Relaxed structures from a DFT study of Ag on Ge's site in GeO2 (P3121)

They can include metastable forms and reference structures, such as a clean host or a free molecule. Learned potentials proposed many of the starting structures, and made any amorphous part.

A periodic cell (AgGe23O48, charge +5), relaxed in r2SCAN with forces of up to 0.14 eV/Å left:
72
Lattice="-4.9875 -8.6387 0 -9.9751 0 0 0 0 -11.3487" pbc="T T T"
Ge -5.982 -1.848 -11.311
O -1.562 -0.415 -11.042
O -9.533 -4.879 -10.799
O -4.169 -4.371 -10.833
O -6.391 -0.147 -10.643
O -8.582 -7.513 -9.963
O -6.315 -2.834 -9.89
O -11.106 -2.799 -9.829
O -8.067 -0.067 -9.554
Ge -5.306 -4.247 -9.484
Ge -2.403 -0.225 -9.531
Ge -10.385 -4.332 -9.368
O -8.586 -1.086 -9.299
O -6.185 -5.739 -9.183
Ag -10.28 -8.08 -9.062
O -11.647 -5.514 -8.912
O -3.662 -1.311 -8.932
O -6.374 -8.384 -8.192
O -9.152 -4.253 -8.112
O -11.955 -8.23 -8.031
O -4.393 -3.937 -8.015
Ge -6.024 -6.719 -7.725
Ge -3.698 -2.413 -7.512
Ge -11.657 -6.458 -7.439
O -9.883 -6.946 -7.236
O -4.384 -6.736 -7.067
O -2.076 -2.778 -6.968
Ge -8.688 -3.376 -6.687
O -6.994 -2.978 -6.731
O -7.135 -6.132 -6.483
O -4.618 -1.512 -6.298
O -9.522 -1.914 -6.226
Ge -8.743 -6.449 -5.911
O -12.107 -5.855 -5.9
Ge -1.217 -1.984 -5.649
Ge -6.184 -1.878 -5.582
Ge -3.851 -6.108 -5.491
O -9.195 -4.705 -5.41
O -1.794 -0.374 -5.269
O -6.941 -0.307 -5.278
O -4.424 -4.512 -5.057
O -8.921 -7.388 -4.457
O -13.991 -7.252 -4.178
O -11.25 -3.029 -4.221
O -6.265 -2.713 -4.008
Ge -2.829 -0.02 -3.888
Ge -12.881 -8.586 -3.819
Ge -10.136 -4.3 -3.792
Ge -5.396 -4.18 -3.634
O -11.024 -5.753 -3.457
O -3.759 -1.438 -3.363
O -6.453 -5.519 -3.275
O -8.841 -1.347 -3.325
O -8.972 -4 -2.512
O -11.882 -8.23 -2.407
O -6.909 -8.231 -2.441
O -4.213 -3.963 -2.193
Ge -11.153 -6.698 -1.974
Ge -8.432 -2.397 -1.973
Ge -6.302 -6.674 -1.939
Ge -3.503 -2.262 -1.844
O -4.625 -6.741 -1.391
O -1.875 -2.74 -1.391
O -6.757 -2.474 -1.402
O -9.627 -7.17 -1.231
Ge -3.77 -5.307 -0.885
O -12.055 -5.711 -0.808
O -7.102 -5.953 -0.532
O -9.224 -1.878 -0.477
O -4.302 -1.573 -0.427
Ge -10.915 -2.029 -0.075
Ge -8.716 -6.307 -0.009

A periodic cell (AgGe23O48, charge +5, atomic moments summing to 1.7 μB), relaxed in r2SCAN with forces of up to 0.87 eV/Å left:
72
Lattice="-4.9875 -8.6387 0 -9.9751 0 0 0 0 -11.3487" pbc="T T T"
Ge -8.738 -6.222 -11.339
Ge -1.214 -1.991 -11.329
O -6.273 -0.259 -11.289
O -4.409 -4.395 -10.96
O -9.367 -4.672 -10.816
O -1.725 -0.383 -10.848
O -8.931 -7.394 -9.968
O -11.363 -2.992 -9.893
O -6.21 -2.681 -9.914
O -8.772 -1.721 -9.881
Ge -5.326 -4.186 -9.462
O -8.585 -0.629 -9.468
Ag -10.877 -8.598 -9.45
Ge -7.684 -8.58 -9.447
Ge -10.368 -4.366 -9.399
O -6.327 -5.551 -9.015
O -11.328 -5.78 -8.903
O -3.884 -1.176 -8.934
O -6.695 -8.155 -8.072
O -9.231 -3.968 -8.109
O -4.262 -3.893 -8.097
O -11.342 -8.32 -7.626
Ge -6.04 -6.584 -7.603
Ge -3.697 -2.329 -7.552
Ge -11.069 -6.548 -7.322
O -4.35 -6.81 -7.166
O -9.337 -6.721 -7.054
O -2.013 -2.515 -7.106
O -7.007 -2.893 -6.737
Ge -8.713 -3.224 -6.628
O -4.545 -1.579 -6.207
O -6.815 -5.915 -6.142
O -9.509 -1.766 -6.092
O -11.945 -5.843 -6.008
Ge -3.674 -6.185 -5.658
Ge -1.252 -1.825 -5.675
Ge -8.448 -6.239 -5.622
Ge -6.116 -1.936 -5.519
O -9.124 -4.526 -5.274
O -1.798 -0.226 -5.222
O -4.324 -4.628 -5.143
O -6.841 -0.376 -5.132
O -13.906 -7.269 -4.285
O -11.397 -2.956 -4.303
O -8.798 -7.197 -4.207
O -6.173 -2.871 -4.006
Ge -12.866 -8.587 -3.766
Ge -7.791 -8.596 -3.799
Ge -10.302 -4.225 -3.814
Ge -5.343 -4.39 -3.745
O -11.199 -5.679 -3.47
O -3.769 -1.41 -3.465
O -6.468 -5.607 -3.202
O -8.867 -1.319 -3.215
O -11.861 -8.194 -2.366
O -9.238 -3.984 -2.432
O -6.856 -8.334 -2.329
O -4.105 -4.103 -2.332
Ge -3.436 -2.396 -2.071
Ge -11.143 -6.634 -1.979
Ge -8.569 -2.452 -1.91
Ge -6.293 -6.748 -1.842
O -1.8 -2.69 -1.489
O -9.536 -6.957 -1.369
O -4.58 -6.824 -1.403
O -6.944 -2.821 -1.366
Ge -3.769 -5.367 -0.897
O -12.043 -5.706 -0.741
O -4.243 -1.798 -0.629
O -9.447 -1.695 -0.475
O -7.046 -6.067 -0.4
Ge -5.925 -2.029 -0.197

A periodic cell (AgGe23O48, charge +4, atomic moments summing to 0.9 μB), relaxed in r2SCAN with forces of up to 0.67 eV/Å left:
72
Lattice="-4.9875 -8.6387 0 -9.9751 0 0 0 0 -11.3487" pbc="T T T"
O -1.562 -0.406 -10.948
O -9.383 -4.785 -10.845
O -4.09 -4.418 -10.798
O -6.866 -0.363 -10.82
O -8.605 -7.452 -10.017
O -6.381 -2.995 -9.917
O -11.107 -2.868 -9.802
O -8.066 -0.547 -9.847
Ge -5.284 -4.32 -9.494
Ge -2.472 -0.122 -9.493
Ge -10.291 -4.367 -9.401
Ag -10.39 -8.25 -9.272
O -13.149 -8.091 -9.176
O -6.131 -5.82 -9.148
O -11.426 -5.682 -8.984
O -3.724 -1.278 -8.96
O -6.56 -8.354 -8.052
O -9.128 -4.285 -8.076
O -12.091 -8.209 -7.997
O -4.392 -3.94 -8.025
Ge -6.059 -6.717 -7.629
Ge -3.714 -2.4 -7.554
Ge -11.465 -6.513 -7.428
O -9.805 -7.061 -7.059
O -4.437 -6.804 -6.975
O -2.068 -2.707 -7.043
Ge -8.696 -3.338 -6.689
O -7.005 -2.938 -6.736
O -7.123 -6.019 -6.397
O -4.583 -1.558 -6.266
O -9.546 -1.893 -6.21
O -12.1 -5.723 -6.037
Ge -8.717 -6.416 -5.811
Ge -1.259 -1.949 -5.679
Ge -6.16 -1.888 -5.568
Ge -3.778 -6.099 -5.501
O -9.224 -4.668 -5.385
O -1.827 -0.353 -5.231
O -6.872 -0.307 -5.244
O -4.37 -4.518 -5.027
O -8.826 -7.297 -4.303
O -11.354 -3.019 -4.267
O -13.861 -7.218 -4.151
O -6.261 -2.754 -4.015
Ge -10.275 -4.328 -3.864
Ge -12.824 -8.606 -3.795
Ge -2.803 -0.006 -3.803
Ge -5.378 -4.209 -3.627
O -11.143 -5.802 -3.528
O -8.824 -1.366 -3.366
O -6.4 -5.577 -3.275
O -3.792 -1.381 -3.287
O -9.175 -4.042 -2.532
O -11.82 -8.279 -2.375
O -6.797 -8.283 -2.389
O -4.232 -3.962 -2.167
Ge -11.105 -6.718 -2.011
Ge -8.558 -2.469 -2.021
Ge -6.217 -6.703 -1.915
Ge -3.618 -2.237 -1.769
O -6.906 -2.757 -1.452
O -4.533 -6.762 -1.374
O -9.535 -7.088 -1.315
O -2.007 -2.718 -1.274
Ge -3.694 -5.316 -0.875
O -11.973 -5.704 -0.83
O -7.005 -5.952 -0.528
O -9.31 -1.871 -0.545
O -4.569 -1.556 -0.451
Ge -8.645 -6.267 -0.042
Ge -10.958 -2.025 -0.006
Ge -6.222 -2.025 -0.02

A periodic cell (AgGe23O48, atomic moments summing to 0.9 μB), relaxed in r2SCAN with forces of up to 0.16 eV/Å left:
72
Lattice="-4.9875 -8.6387 0 -9.9751 0 0 0 0 -11.3487" pbc="T T T"
Ge -13.545 -6.308 -11.271
Ge -10.935 -1.98 -11.226
O -6.409 -0.205 -11.044
O -9.215 -4.728 -10.778
O -4.258 -4.748 -10.789
O -1.575 -0.394 -10.785
O -8.739 -7.369 -9.994
O -6.218 -2.838 -10.036
O -13.763 -7.422 -9.911
O -11.289 -3.101 -9.913
Ag -7.787 -0.614 -9.706
Ge -5.303 -4.258 -9.454
Ge -2.69 -0.021 -9.461
Ge -10.281 -4.458 -9.393
O -11.352 -5.802 -9.014
O -6.38 -5.561 -8.957
O -3.71 -1.381 -9.014
O -9.245 -1.35 -8.659
O -11.688 -8.582 -8.073
O -6.802 -8.215 -8.005
O -4.325 -3.908 -8.026
O -9.331 -4.09 -7.945
Ge -11.202 -6.924 -7.651
Ge -3.635 -2.361 -7.55
Ge -6.203 -6.628 -7.547
Ge -8.78 -2.496 -7.396
O -9.512 -7.007 -7.11
O -4.536 -6.877 -7.063
O -7.053 -2.688 -7.054
O -1.996 -2.619 -6.962
O -11.959 -6.176 -6.229
O -7.069 -5.96 -6.165
O -4.53 -1.617 -6.223
O -9.468 -1.877 -5.897
Ge -3.649 -6.252 -5.68
Ge -8.754 -6.231 -5.716
Ge -6.182 -1.937 -5.707
Ge -1.21 -1.932 -5.534
O -9.349 -4.663 -5.174
O -4.185 -4.645 -5.197
O -6.86 -0.39 -5.209
O -1.746 -0.302 -5.155
O -13.821 -7.285 -4.253
O -8.865 -7.267 -4.28
O -6.24 -2.954 -4.264
O -11.375 -2.977 -4.117
Ge -12.771 -8.609 -3.762
Ge -7.753 -8.523 -3.771
Ge -5.152 -4.247 -3.769
Ge -10.239 -4.269 -3.699
O -6.2 -5.562 -3.253
O -3.69 -1.306 -3.296
O -11.273 -5.605 -3.228
O -8.823 -1.249 -3.13
O -11.68 -8.251 -2.421
O -6.755 -8.167 -2.364
O -9.135 -3.919 -2.353
O -4.066 -3.921 -2.409
Ge -3.333 -2.389 -1.952
Ge -11.086 -6.695 -1.854
Ge -6.041 -6.638 -1.868
Ge -8.475 -2.375 -1.819
O -6.761 -2.583 -1.464
O -9.396 -6.919 -1.411
O -4.385 -6.943 -1.369
O -1.667 -2.573 -1.395
O -11.903 -5.975 -0.466
O -6.895 -5.963 -0.474
O -4.148 -1.746 -0.513
O -9.192 -1.788 -0.27
Ge -5.849 -1.838 -0.134
Ge -8.563 -6.26 -0.001

A periodic cell (AgGe23O48, atomic moments summing to 0.9 μB), relaxed in r2SCAN with forces of up to 0.22 eV/Å left:
72
Lattice="-4.9875 -8.6387 0 -9.9751 0 0 0 0 -11.3487" pbc="T T T"
Ge -11.021 -1.975 -11.279
O -6.406 -0.129 -11.017
O -9.255 -4.698 -10.807
O -4.28 -4.691 -10.831
O -1.659 -0.391 -10.831
O -13.982 -7.494 -10.131
O -8.738 -7.312 -9.965
O -6.252 -2.797 -10.024
O -11.326 -3.064 -9.921
Ag -7.776 -0.46 -9.637
Ge -7.69 -8.626 -9.464
Ge -5.31 -4.211 -9.481
Ge -10.302 -4.407 -9.412
O -11.336 -5.777 -8.999
O -6.377 -5.522 -8.983
O -3.743 -1.319 -8.988
O -9.241 -1.231 -8.607
O -4.308 -3.883 -8.067
O -11.625 -8.508 -8.018
O -6.761 -8.186 -8.039
O -9.337 -4.023 -7.981
Ge -11.138 -6.848 -7.603
Ge -6.157 -6.601 -7.589
Ge -3.636 -2.339 -7.558
Ge -8.773 -2.445 -7.409
O -9.448 -6.958 -7.094
O -4.473 -6.822 -7.139
O -7.045 -2.642 -7.08
O -1.991 -2.614 -6.992
O -11.929 -6.111 -6.197
O -6.99 -5.954 -6.171
O -4.523 -1.622 -6.213
O -9.462 -1.881 -5.888
Ge -8.665 -6.223 -5.69
Ge -3.637 -6.233 -5.706
Ge -6.184 -1.914 -5.714
Ge -1.208 -1.954 -5.55
O -9.303 -4.667 -5.171
O -4.209 -4.642 -5.206
O -6.839 -0.365 -5.197
O -1.772 -0.335 -5.168
O -13.85 -7.296 -4.311
O -8.83 -7.268 -4.273
O -6.277 -2.946 -4.285
O -11.385 -3.015 -4.153
Ge -12.8 -8.605 -3.779
Ge -7.769 -8.575 -3.779
Ge -5.218 -4.266 -3.805
Ge -10.244 -4.295 -3.723
O -6.305 -5.567 -3.327
O -3.742 -1.335 -3.317
O -11.277 -5.63 -3.244
O -8.854 -1.252 -3.174
O -11.751 -8.243 -2.404
O -6.77 -8.197 -2.376
O -9.161 -3.924 -2.369
O -4.177 -3.944 -2.409
Ge -3.446 -2.412 -1.951
Ge -11.117 -6.701 -1.852
Ge -6.123 -6.625 -1.929
Ge -8.536 -2.364 -1.842
O -4.434 -6.833 -1.488
O -9.435 -6.929 -1.391
O -1.782 -2.623 -1.407
O -6.827 -2.533 -1.447
O -11.948 -5.969 -0.472
O -6.936 -5.953 -0.511
O -4.226 -1.719 -0.526
O -9.297 -1.784 -0.334
Ge -5.926 -1.78 -0.119
Ge -3.645 -6.251 -0.015
Ge -8.597 -6.239 0.001

A periodic cell (AgGe23O48, charge -1), relaxed in r2SCAN with forces of up to 0.15 eV/Å left:
72
Lattice="-4.9875 -8.6387 0 -9.9751 0 0 0 0 -11.3487" pbc="T T T"
Ge -3.656 -6.304 -11.312
Ge -10.989 -2.048 -11.251
O -6.386 -0.12 -10.986
O -4.27 -4.689 -10.868
O -9.244 -4.753 -10.789
O -1.621 -0.454 -10.835
O -14.015 -7.463 -10.094
O -8.688 -7.357 -10.001
O -6.238 -2.824 -10.042
O -11.323 -3.159 -9.921
Ag -7.772 -0.464 -9.62
Ge -5.291 -4.228 -9.512
Ge -2.652 -0.019 -9.473
Ge -10.302 -4.508 -9.388
O -11.314 -5.881 -8.972
O -6.369 -5.524 -8.983
O -3.684 -1.365 -9.014
O -9.253 -1.234 -8.613
O -4.307 -3.901 -8.075
O -6.752 -8.198 -8.03
O -9.332 -4.058 -7.977
O -6.511 -0.042 -7.928
Ge -11.109 -7.017 -7.6
Ge -6.125 -6.612 -7.604
Ge -3.623 -2.364 -7.568
Ge -8.777 -2.457 -7.451
O -9.396 -6.956 -7.12
O -4.454 -6.855 -7.127
O -7.058 -2.705 -7.083
O -1.983 -2.636 -6.982
O -11.886 -6.19 -6.209
O -6.955 -5.963 -6.179
O -4.5 -1.64 -6.219
O -9.446 -1.909 -5.905
Ge -6.191 -1.88 -5.786
Ge -13.566 -6.259 -5.713
Ge -8.641 -6.215 -5.723
Ge -1.184 -1.973 -5.551
O -9.286 -4.675 -5.165
O -4.151 -4.655 -5.231
O -6.846 -0.364 -5.184
O -1.732 -0.349 -5.166
O -13.84 -7.301 -4.302
O -8.806 -7.269 -4.303
O -6.248 -2.928 -4.347
O -11.364 -3.03 -4.148
Ge -5.186 -4.234 -3.858
Ge -12.798 -8.614 -3.76
Ge -7.735 -8.554 -3.787
Ge -10.226 -4.316 -3.715
O -6.267 -5.53 -3.342
O -3.703 -1.308 -3.302
O -11.267 -5.641 -3.23
O -8.86 -1.256 -3.151
O -4.146 -3.915 -2.461
O -11.731 -8.254 -2.401
O -6.735 -8.158 -2.396
O -9.128 -3.943 -2.374
Ge -6.058 -6.594 -1.951
Ge -3.42 -2.402 -1.946
Ge -11.129 -6.704 -1.821
Ge -8.511 -2.382 -1.833
O -4.379 -6.811 -1.521
O -6.795 -2.514 -1.459
O -9.43 -6.94 -1.408
O -1.755 -2.633 -1.41
O -11.956 -5.962 -0.461
O -6.917 -5.941 -0.545
O -4.215 -1.719 -0.526
O -9.271 -1.854 -0.313
Ge -5.916 -1.76 -0.101
Ge -8.566 -6.267 -0.024

A periodic cell (AgGe23O48, charge -2, atomic moments summing to 0.9 μB), relaxed in r2SCAN with forces of up to 0.10 eV/Å left:
72
Lattice="-4.9875 -8.6387 0 -9.9751 0 0 0 0 -11.3487" pbc="T T T"
O -11.553 -8.465 -11.314
Ge -3.898 -6.074 -11.325
Ge -11.066 -2.057 -11.256
O -4.422 -4.401 -10.98
O -1.681 -0.448 -10.861
O -9.319 -4.759 -10.812
O -4.481 -7.061 -10.026
O -6.305 -2.508 -10.012
O -8.642 -7.281 -9.918
O -11.349 -3.148 -9.89
Ge -5.373 -3.934 -9.56
Ge -7.556 -8.569 -9.435
Ge -10.303 -4.482 -9.365
Ag -12.929 -8.176 -9.212
O -6.431 -5.24 -8.971
O -9.073 -1.334 -8.914
O -3.566 -1.26 -8.889
O -11.276 -5.85 -8.83
O -4.298 -3.791 -8.153
O -6.569 -8.044 -8.084
O -9.269 -4.056 -8.005
O -11.372 -8.567 -7.898
Ge -5.985 -6.422 -7.728
Ge -8.661 -2.419 -7.644
Ge -3.539 -2.343 -7.512
Ge -10.946 -6.949 -7.436
O -4.308 -6.677 -7.218
O -6.96 -2.713 -7.176
O -9.226 -6.919 -7.056
O -1.94 -2.796 -6.942
O -6.775 -5.914 -6.197
O -4.454 -1.654 -6.166
O -11.791 -6.177 -6.048
O -9.345 -1.977 -6.047
Ge -6.168 -1.914 -5.827
Ge -13.512 -6.246 -5.686
Ge -8.417 -6.247 -5.648
Ge -10.997 -2.225 -5.529
O -6.876 -0.413 -5.252
O -4.108 -4.663 -5.161
O -1.614 -0.607 -5.133
O -9.229 -4.841 -4.991
O -13.911 -7.392 -4.392
O -6.281 -2.97 -4.394
O -8.61 -7.41 -4.331
O -11.282 -3.282 -4.148
Ge -5.242 -4.274 -3.857
Ge -7.886 -0.08 -3.847
Ge -2.655 -0.126 -3.805
Ge -10.278 -4.64 -3.561
O -6.332 -5.599 -3.418
O -8.935 -1.403 -3.306
O -3.703 -1.436 -3.311
O -11.314 -5.906 -2.976
O -11.825 -8.444 -2.48
O -6.686 -8.276 -2.403
O -4.317 -3.945 -2.392
O -9.163 -4.074 -2.289
Ge -6.149 -6.65 -2.006
Ge -8.618 -2.448 -1.901
Ge -3.599 -2.433 -1.85
Ge -11.306 -7.073 -1.472
O -4.471 -6.746 -1.532
O -6.925 -2.512 -1.419
O -9.526 -7.045 -1.311
O -1.943 -2.706 -1.326
O -7.008 -5.966 -0.619
O -4.408 -1.581 -0.553
O -9.42 -1.811 -0.464
O -12.145 -5.938 -0.373
Ge -6.139 -1.514 -0.153
Ge -8.631 -6.279 -0.018

A periodic cell (AgGe23O48, charge -2, atomic moments summing to 0.9 μB), relaxed in r2SCAN with forces of up to 0.12 eV/Å left:
72
Lattice="-4.9875 -8.6387 0 -9.9751 0 0 0 0 -11.3487" pbc="T T T"
Ge -6.199 -1.686 -11.314
Ge -11.057 -2.283 -11.187
O -4.294 -4.373 -11.047
O -6.878 -0.163 -10.87
O -9.227 -4.834 -10.744
O -1.537 -0.633 -10.744
O -8.561 -7.392 -10.031
O -3.945 -6.761 -9.863
O -11.404 -3.46 -9.904
O -6.296 -2.821 -9.945
Ge -5.252 -4.173 -9.565
Ag -8.562 -0.081 -9.544
Ge -2.587 -0.075 -9.458
Ge -10.289 -4.73 -9.321
O -9.098 -1.973 -9.129
O -6.329 -5.478 -9.016
O -3.662 -1.363 -8.972
O -11.169 -6.205 -8.913
O -6.55 -8.203 -8.117
O -4.223 -3.945 -8.136
O -9.355 -4.345 -7.864
Ge -6.023 -6.577 -7.666
Ge -8.692 -2.701 -7.619
Ge -3.599 -2.41 -7.55
O -6.553 -0.226 -7.537
Ge -11.072 -7.181 -7.409
O -4.4 -6.891 -7.067
O -7.016 -2.815 -7.084
O -9.342 -7.154 -6.979
O -1.947 -2.675 -7.008
O -11.873 -6.142 -6.178
O -6.884 -5.97 -6.245
O -9.393 -1.835 -6.202
O -4.462 -1.655 -6.23
Ge -6.24 -1.568 -6.061
Ge -8.531 -6.261 -5.71
Ge -13.553 -6.217 -5.652
Ge -11.046 -1.976 -5.642
O -9.206 -4.718 -5.196
O -4.134 -4.596 -5.243
O -1.664 -0.387 -5.171
O -6.695 -0.19 -5.02
O -6.272 -2.716 -4.529
O -13.848 -7.265 -4.245
O -8.623 -7.229 -4.231
O -11.226 -3.02 -4.224
Ge -5.275 -4.025 -3.988
Ge -10.194 -4.378 -3.783
Ge -12.79 -8.582 -3.697
Ge -7.602 -8.571 -3.747
O -6.261 -5.417 -3.437
O -11.238 -5.698 -3.284
O -8.845 -1.289 -3.228
O -3.634 -1.238 -3.207
O -4.323 -3.779 -2.505
O -6.551 -8.083 -2.421
O -9.141 -4.012 -2.412
O -11.825 -8.217 -2.264
Ge -5.983 -6.454 -2.04
Ge -8.567 -2.426 -1.894
Ge -11.106 -6.682 -1.81
Ge -3.65 -2.317 -1.802
O -4.33 -6.676 -1.486
O -9.417 -6.973 -1.395
O -6.891 -2.536 -1.4
O -2.023 -2.742 -1.272
O -6.887 -5.882 -0.617
O -11.869 -5.823 -0.479
O -9.45 -1.942 -0.46
O -4.497 -1.502 -0.492
Ge -8.498 -6.289 -0.05
Ge -3.598 -5.989 -0.011

A periodic cell (AgGe23O48, charge -3), relaxed in r2SCAN with forces of up to 0.21 eV/Å left:
72
Lattice="-4.9875 -8.6387 0 -9.9751 0 0 0 0 -11.3487" pbc="T T T"
O -11.404 -8.498 -11.317
Ge -3.885 -6.037 -11.118
O -4.4 -4.339 -10.965
Ge -10.757 -2.211 -10.965
O -9.384 -4.909 -10.767
O -1.483 -0.589 -10.821
O -6.326 -2.478 -10.147
O -8.494 -7.376 -10.022
O -11.467 -3.472 -9.898
O -4.519 -6.87 -9.716
Ge -5.423 -3.88 -9.589
Ag -8.032 -0.046 -9.646
Ge -2.453 -0.025 -9.479
Ge -10.427 -4.796 -9.333
O -9.476 -1.797 -9.214
O -6.489 -5.184 -9.031
O -3.51 -1.311 -8.94
O -11.353 -6.189 -8.796
O -4.378 -3.768 -8.158
O -6.495 -8.092 -8.125
Ge -5.799 -6.469 -7.976
O -9.403 -4.328 -7.96
Ge -8.862 -2.636 -7.805
O -6.529 -0.173 -7.59
Ge -3.585 -2.336 -7.515
Ge -11.07 -7.146 -7.293
O -7.133 -2.698 -7.347
O -4.249 -6.712 -7.148
O -9.319 -7.098 -7.034
O -2.016 -2.817 -6.896
O -6.743 -5.972 -6.424
O -4.532 -1.577 -6.254
O -9.419 -1.984 -6.235
Ge -6.327 -1.595 -6.177
O -11.821 -6.181 -5.977
Ge -8.352 -6.274 -5.812
Ge -3.586 -6.163 -5.621
Ge -11.007 -2.224 -5.539
O -4.067 -4.525 -5.211
O -9.216 -4.896 -5.098
O -1.497 -0.574 -5.136
O -6.902 -0.267 -5.134
O -6.309 -2.79 -4.672
O -8.467 -7.332 -4.379
O -13.982 -7.262 -4.277
O -11.197 -3.297 -4.155
Ge -5.216 -3.951 -3.966
Ge -12.961 -8.632 -3.789
Ge -2.487 -0.002 -3.799
Ge -10.192 -4.683 -3.622
O -6.208 -5.348 -3.434
O -8.976 -1.386 -3.322
O -3.434 -1.353 -3.237
O -11.284 -5.846 -2.907
O -4.215 -3.771 -2.497
O -12.012 -8.347 -2.356
O -6.528 -8.051 -2.439
O -9.026 -4.109 -2.394
Ge -6.027 -6.41 -2.043
Ge -8.536 -2.473 -1.976
Ge -3.312 -2.407 -1.802
O -6.793 -2.455 -1.624
O -9.506 -7.063 -1.355
Ge -11.301 -7.025 -1.413
O -4.444 -6.672 -1.345
O -1.707 -2.718 -1.18
O -7.005 -5.807 -0.683
O -4.264 -1.573 -0.573
O -9.201 -1.953 -0.436
Ge -6.008 -1.532 -0.297
O -12.125 -5.977 -0.212
Ge -8.567 -6.322 -0.074

A periodic cell (AgGe23O48, charge +1), relaxed in r2SCAN with forces of up to 0.14 eV/Å left:
72
Lattice="-4.9875 -8.6387 0 -9.9751 0 0 0 0 -11.3487" pbc="T T T"
Ge -8.715 -6.251 -11.334
Ge -11.092 -1.983 -11.278
O -6.879 -0.26 -11.311
O -9.353 -4.696 -10.845
O -4.17 -4.463 -10.838
O -1.731 -0.389 -10.839
O -6.372 -2.841 -10.046
O -8.818 -7.32 -9.931
O -11.366 -3.046 -9.888
Ge -5.315 -4.148 -9.52
Ge -7.671 -8.562 -9.422
Ag -11.725 -8.533 -9.403
Ge -10.33 -4.388 -9.404
O -8.975 -1.557 -9.066
O -6.24 -5.573 -9.047
O -8.668 -0.222 -8.975
O -11.23 -5.812 -8.887
O -3.784 -1.201 -8.916
O -6.612 -8.147 -8.072
O -4.322 -3.833 -8.099
O -9.287 -4.027 -8.014
Ge -5.966 -6.571 -7.605
Ge -3.603 -2.322 -7.569
O -11.495 -8.273 -7.483
Ge -8.642 -2.477 -7.505
Ge -10.91 -6.643 -7.327
O -4.263 -6.719 -7.184
O -6.94 -2.621 -7.09
O -1.929 -2.602 -7.106
O -9.176 -6.769 -7.039
O -6.697 -5.919 -6.118
O -9.421 -1.696 -6.139
O -4.416 -1.691 -6.136
O -11.785 -5.794 -6.044
Ge -13.461 -6.205 -5.683
Ge -11.1 -1.966 -5.67
Ge -6.096 -1.925 -5.688
Ge -8.369 -6.158 -5.608
O -1.737 -0.387 -5.195
O -4.108 -4.661 -5.072
O -9.064 -4.612 -5.129
O -6.711 -0.415 -5.075
O -13.815 -7.336 -4.366
O -8.691 -7.261 -4.254
O -11.304 -3.054 -4.299
O -6.24 -3.009 -4.275
Ge -10.248 -4.386 -3.835
Ge -5.283 -4.387 -3.818
Ge -7.854 -0.057 -3.801
Ge -2.778 -0.05 -3.826
O -11.257 -5.763 -3.418
O -3.789 -1.432 -3.366
O -6.383 -5.647 -3.306
O -8.917 -1.369 -3.304
O -11.834 -8.297 -2.416
O -6.815 -8.347 -2.362
O -9.347 -4.035 -2.357
O -4.205 -4.062 -2.272
Ge -11.158 -6.755 -1.956
Ge -6.284 -6.743 -1.911
Ge -8.687 -2.466 -1.929
Ge -3.595 -2.335 -1.877
O -6.987 -2.745 -1.532
O -4.582 -6.802 -1.423
O -9.543 -7.026 -1.338
O -1.98 -2.691 -1.327
Ge -3.753 -5.358 -0.898
O -12.049 -5.789 -0.744
O -4.513 -1.685 -0.559
O -7.062 -5.992 -0.528
O -9.447 -1.791 -0.49
Ge -6.244 -1.862 -0.196

A periodic cell (AgGe23O48, charge +1, atomic moments summing to 1.8 μB), relaxed in r2SCAN with forces of up to 0.40 eV/Å left:
72
Lattice="-4.9875 -8.6387 0 -9.9751 0 0 0 0 -11.3487" pbc="T T T"
Ge -8.67 -6.248 -11.335
Ge -11.045 -2.002 -11.261
O -6.534 -0.111 -11.285
O -9.342 -4.71 -10.837
O -4.172 -4.51 -10.822
O -1.667 -0.402 -10.821
O -6.324 -2.793 -10.035
O -8.75 -7.301 -9.933
O -11.421 -3.132 -9.949
Ag -12.334 -8.404 -9.51
Ge -5.314 -4.142 -9.515
Ge -7.657 -8.581 -9.433
Ge -10.354 -4.431 -9.414
O -6.259 -5.556 -9.043
O -3.718 -1.27 -8.968
O -9.224 -0.246 -9
O -11.272 -5.842 -8.905
O -9.332 -1.61 -8.92
O -4.33 -3.848 -8.082
O -6.691 -8.134 -8.024
O -9.307 -4.071 -8.02
O -11.398 -8.427 -7.727
Ge -6.023 -6.56 -7.597
Ge -3.598 -2.333 -7.579
Ge -10.917 -6.777 -7.418
Ge -8.707 -2.534 -7.438
O -4.317 -6.751 -7.181
O -6.992 -2.664 -7.094
O -1.942 -2.637 -7.055
O -9.2 -6.814 -7.045
O -4.441 -1.667 -6.174
O -11.784 -5.998 -6.081
O -6.751 -5.891 -6.119
O -9.439 -1.748 -6.053
Ge -13.48 -6.238 -5.698
Ge -6.117 -1.926 -5.73
Ge -8.428 -6.143 -5.623
Ge -1.16 -1.973 -5.619
O -6.802 -0.415 -5.179
O -1.753 -0.376 -5.191
O -4.074 -4.667 -5.1
O -9.099 -4.59 -5.135
O -13.834 -7.333 -4.349
O -8.714 -7.238 -4.252
O -6.197 -2.98 -4.287
O -11.315 -3.042 -4.231
Ge -5.235 -4.36 -3.835
Ge -10.202 -4.333 -3.771
Ge -7.842 -0.043 -3.812
Ge -2.785 -0.011 -3.822
O -11.219 -5.707 -3.375
O -3.773 -1.412 -3.361
O -6.347 -5.602 -3.306
O -8.886 -1.337 -3.24
O -11.775 -8.28 -2.461
O -6.806 -8.307 -2.372
O -4.138 -4.052 -2.287
O -9.224 -3.991 -2.34
Ge -11.114 -6.746 -1.945
Ge -6.257 -6.71 -1.922
Ge -8.594 -2.419 -1.865
Ge -3.492 -2.337 -1.9
O -6.88 -2.614 -1.487
O -9.482 -6.994 -1.366
O -4.553 -6.797 -1.438
O -1.855 -2.653 -1.386
Ge -3.728 -5.354 -0.904
O -12.031 -5.809 -0.726
O -7.022 -5.956 -0.537
O -4.345 -1.732 -0.518
O -9.363 -1.801 -0.396
Ge -6.074 -1.783 -0.143
